{"formula": "LiSr4Bi3O12", "sg": "Im-3m", "xc": "DFT-HSE06", "volume per atom [Å^3/atom]": 14.5}
{"formula": "Sc2CoAl3 (10-10) surface", "sg": "P6_3/mmc", "case": "d_slab = 13.6 Å", "xc": "DFT-PBEsol", "vacuum work function [eV]": 3.58}
{"formula": "HfZrMoIr", "sg": "F-43m", "xc": "HSEsol+SOC", "electronic density of states near the Fermi level (within about 0.2 eV) [states/eV per atom]": 0.694, "Fermi-surface average of vF [10⁵ m/s]": 4.626}
{"formula": "Pb2SeTe (101) surface", "sg": "I4_1/amd", "case": "d_slab = 11.2 Å", "xc": "WC", "remark": "doubtful: it includes the strain energy of another functional's geometry", "surface energy per unit area [J m-2]": 0.28}
{"formula": "T-YTaO4", "sg": "I41/a", "xc": "MN12-SX", "median energy of optical transitions [eV]": 10.75}
{"formula": "MgCdHf2Pt3", "sg": "Pm", "xc": "DFT-r2SCAN", "E_form [eV/atom]": -0.88}
{"formula": "Sr2LuBiO6", "sg": "C2/m", "case": "neutral native Sr interstitial, 30 atoms per supercell", "xc": "MN15", "computed highest occupied to lowest unoccupied eigenvalue gap [eV]": 3.397}
{"formula": "V2CoAl", "sg": "I4/mmm", "case": "neutral V-on-Al antisite, 32-atom cell, from the pure elements", "xc": "r2SCAN+rVV10", "energy of formation [eV]": 1.08}
{"formula": "Cu2FeAlO4 (10-10) surface", "sg": "P-3m1", "case": "d_slab = 9.8 Å", "xc": "DFT-r2SCAN", "surface energy per unit area [J m-2]": 0.87}
{"formula": "AgCd2GaSe4 (100) surface", "sg": "I-42m", "case": "d_slab = 12.0 Å", "xc": "DFT-HSE06", "computed lowest direct bandgap [eV]": 1.810, "observed": "bulk AgCd2GaSe4 (Pmn21): band gap = 1.7 eV (293 K, optical absorption edge)"}
{"formula": "Pd3NiSi3Ge", "sg": "Pm", "xc": "DFT-r2SCAN", "E_form [eV/atom]": -0.45}
{"formula": "InGa2Al2N5", "sg": "I4mm", "xc": "DFT-PBEsol", "E_form [eV/atom]": -0.46}